First-principles data

Hg2 Mg1 Te8 Zn5 (P3m1) by GGA-PBEsol -> bulk modulus 45 GPa
NaNiO2 (P21/c) by GAM -> magnetic moment 0.25 μB/atom
TiV2Ru (F-43m) by LAK -> formation energy -0.31 eV/atom
Ba4 O1 Te3 (Pm-3m) by r2SCANh (remark: doubtful: it includes the strain energy of another functional's geometry) -> energy of mixing from BaO and BaTe in the Fm-3m structure 345.3 meV/atom
Cu2 Ge2 Sc1 Y1 (P3m1) by BEEF-vdW -> density of states within about 0.2 eV of the Fermi level 0.209 states/eV per atom
Ge2 Si1 (P3m1), (0001) plane strained biaxially by -2.25%, remaining dimensions unchanged by Tersoff (force field) -> energy relative to the unstrained cell 15.28 meV/atom, mean in-plane stress, positive in tension -5.253 GPa
Mg2 Sn1 Te3 (Immm) by r²SCAN -> calculated band gap 0.30 eV
Au1 C2 Na1 (P4/mmm) by GGA-PBEsol -> calculated band gap 0.96 eV
Al1 Co3 Ge2 (P6/mmm) by HSE03 -> calculated band gap 0.00 eV
Nb3 Ta4 (I4/mmm) by GGA-PBEsol -> formation energy 0.00 eV/atom
Cu2 In1 Zr1 (Fm-3m), 4 GPa by GGA-PBEsol -> lattice constant a 6.287 Å, density 8.905 g/cm³, mean distance to the nearest neighbour 2.722 Å, shortest distance from Zr to its first shell of neighbours 2.722 Å, longest distance from Zr to its first shell of neighbours 2.722 Å, change in volume -2.784 % [experiment: Cu2 In1 Zr1 (Fm-3m) at ambient pressure: a = 6.338 Å]
Hf2Zr2Co4ZnCd (C2) by PET-OMat-S (machine-learned potential) -> transverse speed of sound in a polycrystal 1.950 km/s, elastic Debye temperature 258.1 K
Ni2 Si2 Ta1 (I4/mmm) by GGA-PBEsol -> density of states within about 0.2 eV of the Fermi level 0.489 states/eV per atom
Mg2GeO4 (Cmc21) by GGA-PBEsol -> volume 9.4 Å³/atom [experiment: Mg2GeO4 (Fd-3m): volume = 10.01 Å³/atom (diffraction)]
Na2N3I (P4/mbm) by GGA-PBEsol -> static dielectric constant 12.8
Ag1 Ca1 La1 Se1 Te2 (Cmcm), constrained to the SrLaAgSeTe2 lattice by HSE (remark: without LO-TO splitting) -> highest zone-center phonon 155 cm-1
TaAlRu4 (F-43m) by MACE-MPA-0 (machine-learned potential) -> lowest optical phonon at the zone centre (negative if imaginary) -92.41 cm⁻¹
Ca1 N2 Zr1 (R-3m), -0.5% (0001) biaxial strain by AM05 -> volume 12.9 Å³/atom
NbAl2Mn3 (P4/mmm) by HSE -> lowest optical phonon at the zone centre (negative if imaginary) 121.3 cm⁻¹
Au2 Cd3 Ir1 (P4/mmm) by BEEF-vdW -> volume 19.1 Å³/atom
rock-salt zinc(II) selenide, +3% (001) biaxial strain by TPSS -> density of states within about 0.2 eV of the Fermi level 0.329 states/eV per atom, mean Fermi velocity 4.253 10⁵ m/s, energy relative to the unstrained cell 6.865 meV/atom, mean in-plane stress, positive in tension 3.644 GPa
Fe5 Hf1 (F-43m), 2.5 GPa by GGA-PBEsol -> lowest optical phonon at the zone centre (negative if imaginary) 171.3 cm⁻¹
In1 Ir3 (Pm-3m) by r²SCAN -> density of states within about 0.2 eV of the Fermi level 0.970 states/eV per atom
Al1 B2 Ga1 In2 Sb6 (P1) by PET-OMat-S (machine-learned potential) -> volume 27.5 Å³/atom